DFT results

compound  space group  case  functional  calculated band gap [eV]  experiment
BiLi9Sb2  Immm, orthorhombic  +0.75% biaxial strain in the (001) plane  HSE06  1.01  -
NbPSe  P4/nmm, tetragonal  -  HSE06  0.00  -
FeMoV2  Fm-3m, cubic  -  HSE06  0.00  -
Mg4SrO5  C2/m, monoclinic  +4.5% biaxial strain in the (001) plane, other dimensions held  PBEsol  2.90  -
Ni2Pt3Co2  I4mm, tetragonal  -1.2% uniaxial strain along [110]  PBEsol+DMFT  0.00  -
MgBa5  C2/m, monoclinic  -  r²SCAN+D3(BJ)  0.00  -
Cd5S2Se2Te  P1, triclinic  -  PBEsol  0.00  -
TaZr4Ge3  I4/mcm, tetragonal  -  HSE06  0.00  -
LiO2Br  P42/ncm, tetragonal  +2.4% biaxial strain in the (001) plane  HSE06+D3  3.32  -
TaBa5Sb3O15  P3m1, trigonal  on the lattice of Sr5TaSb3O15  TASK  2.39  -
Sc5AgS8  F-43m  -0.5% biaxial strain in the (111) plane  LAK  1.89  -
GaIn5As3Sb3  Pmm2, orthorhombic  +0.75% biaxial strain in the (100) plane  HSE06  0.00  -
LaAuZnSb2  P3m1  on the lattice of LaAuZnAs2  MS1  0.00  -
Sc2Pd3Ag  P4mm  +2% biaxial strain in the (001) plane, other dimensions held  PBEsol  0.00  -
ZrHfSeO5  Pm, monoclinic  -  r²SCAN+D3(BJ)  1.20  -
Pb2ZnO2Cl2  C2/m  -  HSE06  3.53  -
Al4CoNb2  Cm, monoclinic  spins alternating (110) planes  HSE06  0.00  -
discandium carbide (Sc2C)  P-3m1, trigonal  -2.25% biaxial strain in the (0001) plane  PBEsol  0.00  -
Hf3GeN2  P63/mmc, hexagonal  -  HSE06  0.00  -
Al2Ga3AsNP3  C2221, orthorhombic  +0.5% biaxial strain in the (001) plane  r2SCAN  1.49  -
2H-silver aluminium oxide  -  +6.75% shear strain between [0001] and [11-20]  PBEsol+D3(BJ)  1.51  unstrained AgAlO2 (Pna21): band gap 2.83 eV
BiAgRb2Br6  Fm-3m, cubic  -1% uniaxial strain along [111]  r2SCAN  1.60  -
1T-silicon ditelluride  -  +2.4% uniaxial strain along [1-100]  r²SCAN+D4  0.00  -
beta-plumbous oxide  -  -  DD-RSH-CAM  3.26  band gap 2.8 eV (massicot (β), approximate value)
ZrKRbCl6  I-4, tetragonal  -  HSE06  5.10  -
NbTaPtTe6  Cm, monoclinic  +1.5% biaxial strain in the (001) plane  HSE12s  0.00  -
hexagonal Mn3Ge  P63/mmc  -0.75% uniaxial strain along [0001]  r2SCAN  0.00  unstrained Mn3Ge (phase not stated): band gap 0 eV (a metal, no gap)
xenon(IV) fluoride (XeF4)  I4/m, tetragonal  at 8 GPa  HSE06+D3  4.76  -
Pt3NiZr4Ge4  Pm, monoclinic  -  r²SCAN-L  0.00  -
Co2RuFeY4  Pm, monoclinic  -  MGGAC  0.00  -
Mo4Se3Te5  Cm  -  optPBE-vdW  0.71  -
C8H26Al2N4  P-1, triclinic  at 6 GPa  SCAN+rVV10  4.30  -